- YAlF₆ (space group P4₁22): PBE0 calculated band gap 10.22 eV
- KMnHCl₂ (space group P4/mmm): r2SCAN+rVV10 net moment 0.00 μB/atom
- ordered InTe₀.₅S₀.₅ (space group Pm): r2SCAN+rVV10 net moment 0.00 μB/atom
- Hg2MoSe2 (space group R3m): HSE06 with spin-orbit coupling excess of the least direct gap over the band gap by HSE06 with spin-orbit coupling 0.57 eV, narrowing of HSE06's band gap by spin-orbit coupling 0.15 eV
- LiYMgPt (space group F4̄3m): r²SCAN volume 19.2 Å³/atom
- YTaWB₆ (space group P6mm): PBE volume 9.8 Å³/atom
- IrSi₃As₃ (space group Cm): HSE06 calculated band gap 1.56 eV; vs observed: band gap 1.2 eV (powder, diffuse reflectance)
- ZnAl₃TiN₅ (space group P3m1): PBE with ACBN0's U's mean U of the most electronegative anion's p shell by ACBN0 6.3 eV
- Sr(BrO3)2 (space group Fdd2): r²SCAN volume 16.2 Å³/atom
- Sc₃Mn₃Co₁₀Ni₂ (space group Cm): r²SCAN net moment 1.52 μB/atom
- Mn2F5 (space group Pc): r2SCAN+U fit to orders, Monte Carlo Néel temperature by the fit to orders 180 K; vs observed: Mn2F5 (phase not stated): Néel temperature 54 K (magnetic measurements)
- Rb₃Tl₃Cr₂Se₆ (space group P6̄2m): PBE net moment 0.00 μB/atom